Computed values

1. MnFe₇ (P2/m, No. 10), +2% isotropic strain within the (001) plane: PBE total magnetic moment per atom 2.0 Bohr magnetons per atom
2. zinc-blende BP (F-43m), +3% biaxial strain in the (001) plane: GW (G₀W₀@PBE) theoretical band gap 1.3 eV; vs experiment: unstrained BP (F-43m): band gap = 2.02 eV
3. NaLiSbNbO₆ (R3, No. 146): SevenNet-l3i5+D3(BJ) (machine-learned potential) compression modulus 142 GPa
4. NbMoSe4 (P-6m2), -3.6% biaxial strain in the (0001) plane, other dimensions held: rev-vdW-DF2 density of electronic states g(E) within roughly 0.2 eV on either side of the Fermi level 0.537 states/eV per atom, E_strain 37.98 meV/atom, average in-plane stress (σxx + σyy)/2 (tensile > 0) -8.373 GPa
5. Fe3CoB4 (Pm), +1% uniaxial strain along [001]: PBEsol total magnetic moment per atom 0.4 Bohr magnetons per atom
6. cubic LaAlO₃: PBEsol atomic volume 11 Å3/atom; vs experiment: volume = 11.08 Å³/atom (diffraction)
7. Sr₂ZrSnO₆ (P4/m, No. 83), +1% isotropic strain within the (001) plane: PBEsol unit cell dimension a 5.758 Å, unit-cell parameter c 4.122 Å, crystallographic density Dx 5.846 g/cc, mean nearest-neighbour distance 2.177 Å, d_min(Sn–first shell) 2.061 Å, d_max from Sn to its first coordination shell 2.063 Å
8. Cd₂HgZnTe₄ (P3m1, No. 156), P3m1 ordered phase, 30% dissimilar pairs: SevenNet-l3i5 (machine-learned potential) Debye temperature from elastic wave velocities 148.7 K
9. TiAl (P3m1, No. 156): PBEsol E_form -0.1 eV per atom; vs experiment: TiAl (P4/mmm): formation enthalpy = -72.4 kJ/mol (from fcc Al and alpha-Ti)
10. TiNbCo₄ (F4̄3m, No. 216), -1.5% isotropic strain within the (001) plane: PBE atomic volume 12 Å3/atom
11. Cd3F2Br4 (I4/mmm): SevenNet-0 (machine-learned potential) polycrystalline shear modulus in the Voigt-Reuss-Hill approximation 7.99 GPa, polycrystalline Young's modulus (Hill) 21.73 GPa, elastic stiffness c11 38.06 GPa, elastic stiffness c12 20.73 GPa, elastic stiffness c13 10.71 GPa, elastic stiffness c33 78.55 GPa
12. CoCu (P6̄m2, No. 187): SevenNet-l3i5 (machine-learned potential) polycrystalline shear modulus in the Voigt-Reuss-Hill approximation 67.52 GPa, polycrystalline Young's modulus (Hill) 182.0 GPa, elastic stiffness c11 291.4 GPa, elastic stiffness c12 172.7 GPa, elastic stiffness c13 116.9 GPa, elastic stiffness c33 396.0 GPa